Calculated properties

## rhombohedral cuprous ferrite [R-3]
r2SCAN+U results
volume: 15 Å³/atom
lab value: CuFeO2 (R-3m): volume 11.41 Å³/atom (diffraction)

## triclinic Sc$_9$C$_2$S$_8$ [P-1], spin-unpolarized
r2SCAN results
volume: 17 Å³/atom

## Ca4Cu3S5 [P63/mmc]
r2SCAN results
volume: 20 Å³/atom

## monoclinic scandium zirconium nitride (ScZrN) [Cm]
r2SCAN results
volume: 15 Å³/atom

## Sr2Ta2O5(SO4)2 [Cmce]
r2SCAN results
volume: 15 Å³/atom

## monoclinic potassium sodium bismuth oxide (KNa$_2$BiO$_4$) [P2/c]
r2SCAN+rVV10 results
volume: 15 Å³/atom

## tetragonal potassium sodium selenide (KNaSe$_2$) [P-42$_1$m]
r2SCAN+rVV10 results
volume: 33 Å³/atom

## KSnAs [P63mc]
r2SCAN+rVV10 results
volume: 31 Å³/atom
lab value: volume 31.21 Å³/atom (diffraction)